DFT results

Within DFT-LDA, AgNiSn in #216 is found to have a volume of 17.3 Å³ per atom.
ordered Ag₂In₀.₅Ga₀.₅ in #63 ((100) biaxial strain, ε = -0.5%) was studied in DFT (PBEsol), where its volume equals 17.4 Å³ per atom.
Ca₂TeF₂ in #164 ((11-20) biaxial strain, ε = -0.5%) was studied in r2SCAN meta-GGA, where its volume equals 20.8 Å³ per atom.
hexagonal delafossite ScCuO₂ was studied in r2SCAN meta-GGA, where its volume equals 12.8 Å³ per atom. When it is measured, the volume is 12.74 Å³/atom (290 K, diffraction).
TiNbV₂N₄ in #123 ((110) biaxial strain, ε = +1%) was studied in r2SCAN meta-GGA, where its volume equals 9.6 Å³ per atom.
C₄H₉N₇ in #11 (under an applied pressure of 8 GPa) was studied in rVV10, where its volume equals 7.0 Å³ per atom. In the lab, C4H9N7 (P21/m) at ambient pressure shows a volume of 9.42 Å³/atom (273 K, diffraction).
Within r²SCAN+D3(BJ), C8H6O4 in P-1 is found to have a volume of 9.2 Å³ per atom. When C8H6O4 (P-1) is measured, the volume is 9.85 Å³/atom (298 K, diffraction).
Within r2SCAN meta-GGA, In₄BP₅ in #160 is found to have a volume of 23.0 Å³ per atom.
Re4FeAl5 in P4/mmm was studied in DFT (PBEsol), where its volume equals 13.5 Å³ per atom.
Within rev-vdW-DF2, hafnium trisulphide in #11 (+3% uniaxial strain parallel to [100]) is found to have a volume of 20.6 Å³ per atom.
Within PET-OMat-S (machine-learned potential), A15 niobium stannide ((110) biaxial strain, ε = -1%) is found to have a volume of 18.8 Å³ per atom. In the lab, unstrained Nb3Sn (Pm-3n) shows a volume of 18.33 Å³/atom (diffraction).
Pb₃GeSe₄ in #166 was studied in HSE06 hybrid DFT, where its volume equals 27.4 Å³ per atom.
BaAgNiAl₅ in #44 was studied in r2SCAN meta-GGA, where its volume equals 19.4 Å³ per atom.
Within SevenNet-0 (machine-learned potential), CdOsBr₆ in #148 is found to have a volume of 30.1 Å³ per atom.
Rh₂CoAl₂ in #139 was studied in HSE06 hybrid DFT (remark: doubtful: the cell isn't fully relaxed), where its volume equals 13.8 Å³ per atom.
MnCoGe in #194 (-2.25% uniaxial strain parallel to [11-20]) was studied in DFT (PBEsol), where its volume equals 11.6 Å³ per atom.
Within PET-OMat-S (machine-learned potential), ZrPdSi in P63mc is found to have a volume of 17.2 Å³ per atom.
Ta₅C₆ in #65 was studied in PET-MAD-S 1.6 (machine-learned potential) (remark: doubtful: the cells may differ in a second way, such as a distortion that only some of them made, so their differences needn't come from the stated change), where its volume equals 11.8 Å³ per atom.
K₂PdH₃Cl in #38 was studied in SCAN, where its volume equals 18.6 Å³ per atom.
YInIr₂O₇ in #74 was studied in HISS, where its volume equals 11.3 Å³ per atom.
Within MACE-MPA-0 (machine-learned potential), Rb₂LiInH₆ in #225 is found to have a volume of 14.9 Å³ per atom.
Within DFT (PBEsol), CsTiI₃ in #194 is found to have a volume of 36.6 Å³ per atom.
Al₄SiO₈ in #12 was studied in MACE-MPA-0 (machine-learned potential), where its volume equals 9.8 Å³ per atom.
Within MACE-MPA-0 (machine-learned potential), Zr₄ZnCdC in #2 is found to have a volume of 19.1 Å³ per atom.
Within r2SCAN meta-GGA, In₃BN₂P₂ in #156 ((0001) biaxial strain, ε = -2.4%) is found to have a volume of 16.5 Å³ per atom.
MnFePt₄Ga₂ in #123 was studied in DFT-LDA, where its volume equals 13.7 Å³ per atom.
Within DFT-LDA, MnAl6Ga2 in P-62m is found to have a volume of 15.0 Å³ per atom.
Within HSE06 hybrid DFT, Ti₃Sn in #63 is found to have a volume of 17.6 Å³ per atom.
Within CHGNet 0.3.0+D3(BJ) (machine-learned potential), beta-dimagnesium silicate (under an applied pressure of 20 GPa) is found to have a volume of 8.6 Å³ per atom. In the lab, Mg2SiO4 (Imma) at ambient pressure shows a volume of 9.61 Å³/atom (diffraction).
WNi₂Ga in #123 was studied in DFT-LDA, where its volume equals 12.0 Å³ per atom.
SrNiPdGe in #187 was studied in SevenNet-0 (machine-learned potential), where its volume equals 20.8 Å³ per atom.
RuNi₃Al₄ in #123 was studied in rMS-RPBEl, where its volume equals 12.3 Å³ per atom.